Calculated properties

PBE+D3(BJ) predicts that GeSSe (P-3m1, No. 164) has a V/N of 20.8 Å^3/atom. PBE predicts that HfSnO4 (I41md) has a V/N of 12.8 Å^3/atom. r²SCAN gives TaGe (F-43m, No. 216) a V/N of 24.7 Å^3/atom. MACE-MPA-0 (machine-learned potential) predicts that Co2IrSi6 (Immm) has a V/N of 13.8 Å^3/atom. CHGNet 0.3.0 (machine-learned potential) predicts that PbTi2NbO6 (R32) (remark: doubtful: it relaxed to a cell whose proportions differ from the given one's by over 8%) has a V/N of 12.0 Å^3/atom. MACE-MPA-0 (machine-learned potential) predicts that ordered Hf0.25Zr0.25Ti0.5O2 (P-4m2, No. 115) has a V/N of 10.9 Å^3/atom. PBEsol predicts that Cs3LaBr6 (Fm-3m) has a V/N of 48.5 Å^3/atom. PBE+D3(BJ) gives ordered MgS0.5Se0.5 (P-4m2, No. 115) (-0.8% uniaxial strain along [001]) a V/N of 23.9 Å^3/atom. LDA gives PbSi3C (C2/m, No. 12) (at 2 GPa) a V/N of 16.9 Å^3/atom. PBEsol gives MnFe2Pd4Ni5 (Pmm2) (-2% biaxial strain in the (001) plane) a V/N of 12.1 Å^3/atom. MACE-MPA-0 (machine-learned potential) gives tantalum(IV) oxide (I41/a, No. 88) a V/N of 11.9 Å^3/atom. PBEsol predicts that ordered TiSi0.5Ge1.5 (P3m1, No. 156) has a V/N of 19.0 Å^3/atom. GFN1-xTB (tight binding) predicts that NiCoSi4 (P4/mmm, No. 123) (-0.75% uniaxial strain along [100]) has a V/N of 14.1 Å^3/atom. PBEsol predicts that ordered PbZr0.5Ti0.5O3 (P4mm, No. 99) (-1% uniaxial strain along [110]) has a V/N of 13.4 Å^3/atom. PBEsol predicts that MgBaLi4Si2 (Pmm2, No. 25) (-1.2% biaxial strain in the (100) plane) has a V/N of 20.1 Å^3/atom. PET-OMAD-S (machine-learned potential) predicts that TiSi2TaC4 (P3m1, No. 156) (-0.8% biaxial strain in the (11-20) plane) has a V/N of 11.8 Å^3/atom. PBEsol predicts that TaNbC (P3m1) has a V/N of 13.7 Å^3/atom. r²SCAN predicts that TlO4Cl (F-43m, No. 216) has a V/N of 18.1 Å^3/atom. In the lab, TlO4Cl (F-43m) shows a volume of 18.36 Å³/atom (diffraction). PBE predicts that NbSr3LiO6 (R-3c, No. 167) has a V/N of 14.4 Å^3/atom. PBE gives YCr6Ge5Si (Cmcm) a V/N of 14.2 Å^3/atom. PET-OMat-S (machine-learned potential) predicts that delafossite CrPdO2 (remark: not the ground state) has a V/N of 11.9 Å^3/atom. PET-OMat-S (machine-learned potential) predicts that VTiSi4 (Amm2, No. 38) (+1.5% uniaxial strain along [001]) has a V/N of 13.9 Å^3/atom. PBEsol gives ordered CuIn0.5Ga0.5Se2 (I-4, No. 82) (+1.5% biaxial strain in the (100) plane) a V/N of 23.1 Å^3/atom. PBE+U predicts that NiLi8O5F (P63, No. 173) has a V/N of 9.6 Å^3/atom.